Simulation summary

crystal & space group & case & lab value & method & remark & result \\
\hline
monoclinic TaInO4 & - & - & - & DFT-PBEsol & - & static permittivity 18 \\
Ca2SrBaSb2O & I4mm & -3.6% biaxial strain parallel to (001) & - & DFT-HSE06 & - & volume 28 Å³ per atom \\
PtNi3 & R-3m & +3% shear strain between [1-100] and [0001] & - & DFT-HSE06 & doubtful: the cell isn't fully relaxed & calculated band gap 0.0 eV \\
Ni5GeAs & P4/mmm & - & - & LAK & - & density of states within about 0.2 eV of the Fermi level 0.615 states/eV per atom \\
Sn2RbCsF6 & Amm2 & - & - & DFT-PBEsol & without LO-TO splitting & top optical phonon 476 cm⁻¹ \\
Cd4SSe3 & R3m & - & - & HISS & - & calculated band gap 2.0 eV \\
HfLuN & P-6m2 & with the lattice vectors of ScHfN & - & LDA (VWN) & - & density of states within about 0.2 eV of the Fermi level 0.361 states/eV per atom \\
SrBaC4 & P-1 & - & - & DFT-r2SCAN & - & mean electron mass 0.53 electron masses \\
CuAlSn2O6 & R3 & - & - & DFT (LDA) & without LO-TO splitting & top optical phonon 642 cm⁻¹ \\
monoclinic WO3 & P21/c & uniaxial ε_[010] = +3%, ε⊥ = 0 & - & PET-MAD-S 1.6 (machine-learned potential) & without LO-TO splitting & top optical phonon 1031 cm⁻¹ \\
Hf3SeS & Cmcm & - & - & B3PW91 & - & volume 22 Å³ per atom \\
AlKSi & P-6m2 & - & - & GAM & without LO-TO splitting & top optical phonon 446 cm⁻¹ \\
C40 VSi2 & P6222 & +2% biaxial strain parallel to (11-20) & unstrained VSi2 (P6422): volume 12.82 Å³/atom (diffraction) & DFT-HSE06 & - & volume 13 Å³ per atom \\
La2BiO2 & I4/mmm & +1.12% shear strain between [001] and [100] & - & DFT-PBEsol & - & calculated band gap 0.0 eV \\
orthorhombic ZnCu2SiS4 & - & +0.75% biaxial strain parallel to (001) & unstrained ZnCu2SiS4 (orthorhombic, wurtzite-derived, Pmn21): band gap 3.25 eV & DFT-HSE06 & - & calculated band gap 2.6 eV \\
Cd2Mg3Se5 & I-4m2 & - & - & DFT-r2SCAN & - & volume 27 Å³ per atom \\